Simulation summary

* MgCdZn8Te10 in P1, neutral Te vacancy (site 9 of 10), 40-atom cell: LDA+U calculated widest gap near the Fermi level 1.199 eV, calculated gap between filled and empty levels 1.199 eV
* NaBa3SbO6 in R-3c: DSH calculated widest gap near the Fermi level 6.263 eV, calculated gap between filled and empty levels 6.263 eV
* YNbO4 in P2/c, Zr replacing Nb, sublattice concentration 1/4: PBE0 calculated widest gap near the Fermi level 4.260 eV, calculated gap between filled and empty levels 1.175 eV, net spin moment of the cell 1 μB, largest spin moment on one atom 0.359 μB; vs lab value: undoped YNbO4 (C2/c): band gap = 4.1 eV (powder, absorption edge and luminescence excitation)
* CaGd2O4 in Fd-3m: HISS calculated widest gap near the Fermi level 5.904 eV, calculated gap between filled and empty levels 5.904 eV, largest spin moment on one atom 6.929 μB
* Sr4Ti3O10 in I4/mmm: HSE06 calculated widest gap near the Fermi level 3.326 eV, calculated gap between filled and empty levels 3.326 eV; vs lab value: Sr4Ti3O10 (I4/mmm): band gap = 3.39 eV (film, 49.3 nm, in the basal plane, ellipsometry and reflectivity)
* CaZrO3 in R-3, N replacing O, sublattice concentration 1/18: HSE06 calculated widest gap near the Fermi level 2.981 eV, calculated gap between filled and empty levels 2.447 eV, net spin moment of the cell 1 μB, largest spin moment on one atom 0.543 μB
* YCo3O6 in C2/m, Cd replacing Co (site 1 of 2), sublattice concentration 1/9: HSEsol calculated widest gap near the Fermi level 2.810 eV, calculated gap between filled and empty levels 0.486 eV, net spin moment of the cell 1 μB, largest spin moment on one atom 0.188 μB
* InPO4 in I4_1/amd, neutral In-site vacancy, supercell of 36 atoms: HSE06 calculated widest gap near the Fermi level 3.032 eV, calculated gap between filled and empty levels 0.000 eV, net spin moment of the cell 3 μB, largest spin moment on one atom 0.414 μB; vs lab value: undoped InPO4 (orthorhombic, Cmcm): band gap = 4.5 eV
* elpasolite Cs2NaBiF6 in Fm-3m, neutral H interstitial, 30-atom cell: HSE06 calculated widest gap near the Fermi level 3.624 eV, calculated gap between filled and empty levels 1.841 eV, net spin moment of the cell 1 μB, largest spin moment on one atom 0.421 μB
* RbTlI2 in R-3m, Cd substituting for Tl, 1 in 7: HISS calculated widest gap near the Fermi level 1.918 eV, calculated gap between filled and empty levels 1.295 eV, net spin moment of the cell 1 μB, largest spin moment on one atom 0.571 μB
* PbGe2F6 in C2/m: HLE17 calculated widest gap near the Fermi level 4.474 eV, calculated gap between filled and empty levels 4.474 eV
* InSiTe3 in P-31m: DD-RSH-CAM calculated widest gap near the Fermi level 1.069 eV, calculated gap between filled and empty levels 1.069 eV
* Ba7Sb4O in C2/m, neutral Ba-site vacancy (site 4 of 4), supercell of 36 atoms: r²SCAN calculated widest gap near the Fermi level 0.983 eV, calculated gap between filled and empty levels 0.203 eV
* CdZnS2 in I-4m2, Se substituting for S (next to 2 Cd and 2 Zn), 1 in 16: HSE06 calculated widest gap near the Fermi level 2.352 eV, calculated gap between filled and empty levels 2.352 eV
* LuSi2TaO8 in I-4m2, neutral Si-site vacancy (site 2 of 2), supercell of 36 atoms: HSE06 calculated widest gap near the Fermi level 3.758 eV, calculated gap between filled and empty levels 3.758 eV
* Rb2Li2ThO4 in C2/m, F replacing O (4-fold site), sublattice concentration 1/16: HSE06 calculated widest gap near the Fermi level 4.264 eV, calculated gap between filled and empty levels 0.000 eV
* MgCdSSe in Cm, Be replacing Mg (next to 1 S and 3 Se), sublattice concentration 1/8: PBEsol calculated widest gap near the Fermi level 1.590 eV, calculated gap between filled and empty levels 1.590 eV
* AgS2 in Cc: HSE06 calculated widest gap near the Fermi level 2.667 eV, calculated gap between filled and empty levels 2.667 eV
* Na2BaSiSe4 in I-42m: HSE06 calculated widest gap near the Fermi level 3.173 eV, calculated gap between filled and empty levels 3.173 eV
* Ti5Pt4NiGe5 in Cm, neutral antisite Ni on the Ge sublattice (site 1 of 5), supercell of 45 atoms: r2SCAN+rVV10 calculated widest gap near the Fermi level 0.819 eV, calculated gap between filled and empty levels 0.000 eV
* GaAl5P6 in P31m: HSE06 calculated widest gap near the Fermi level 2.488 eV, calculated gap between filled and empty levels 2.488 eV
* BaCdS2 in Pnma, neutral Cd vacancy, 32-atom cell: HSE06 calculated widest gap near the Fermi level 2.811 eV, calculated gap between filled and empty levels 0.000 eV
* hexagonal YGaO3 in P6_3cm, Be replacing Ga, sublattice concentration 1/6: DD-RSH-CAM (remark: doubtful) calculated widest gap near the Fermi level 4.251 eV
* MgP2 in Cmce: RS-DDH calculated widest gap near the Fermi level 1.264 eV, calculated gap between filled and empty levels 1.264 eV
* MnTiF6 in Fm-3m, Cl replacing F, sublattice concentration 1/24: DD-RSH-CAM calculated widest gap near the Fermi level 7.274 eV, calculated gap between filled and empty levels 7.274 eV, net spin moment of the cell 20 μB, largest spin moment on one atom 4.552 μB
* LiZrNiIn in F-43m: GW (G0W0 from PBEsol) calculated widest gap near the Fermi level 0.974 eV, calculated gap between filled and empty levels 0.974 eV
* In2Ga3P5 in C2: r²SCAN calculated widest gap near the Fermi level 1.717 eV, calculated gap between filled and empty levels 1.717 eV; vs lab value: Ga0.6In0.4P (alloy, F-43m): optical gap = 1.85 eV (approximate, 3.5-4 nm film made by ion implantation on GaP(111), optical absorption)
* Li2SO4 in Cmcm: HSE06 calculated widest gap near the Fermi level 8.300 eV, calculated gap between filled and empty levels 8.300 eV
* Ba2SrAl2As4 in P-1, neutral Al-site vacancy, supercell of 36 atoms: r²SCAN calculated widest gap near the Fermi level 0.792 eV, calculated gap between filled and empty levels 0.000 eV
* NaSrLaF6 in P3: GW (G0W0 from HSE06) calculated widest gap near the Fermi level 11.51 eV, calculated gap between filled and empty levels 11.51 eV
* ilmenite-type MgTiO3, Hf replacing Ti, 25% Hf doping: HISS calculated widest gap near the Fermi level 6.183 eV, calculated gap between filled and empty levels 6.183 eV; vs lab value: undoped MgTiO3 (geikielite, R-3): band gap = 3.7 eV
* Ba2LaFeO6 in Fm-3m: r2SCAN+rVV10 (remark: not the ground state) calculated widest gap near the Fermi level 1.118 eV, calculated gap between filled and empty levels 1.118 eV